First-principles data

PET-OMat-S (machine-learned potential) run on AuIrSe2 [R-3m] finished: volume per atom = 23 Å3/atom
r2SCAN meta-GGA run on Mg2O4Si [P-3m1], ε_biax = +1% in the (0001) plane finished: volume per atom = 11 Å3/atom; vs measured: unstrained Mg2O4Si (Pnma): volume = 10.37 Å³/atom (diffraction)
GGA-PBEsol run on Mg3O5Zn2 [R-3m], ε_biax = -0.8% in the (0001) plane finished: volume per atom = 9 Å3/atom
GFN1-xTB (tight binding) run on AlAs2B3P2 [P3m1] finished: volume per atom = 14 Å3/atom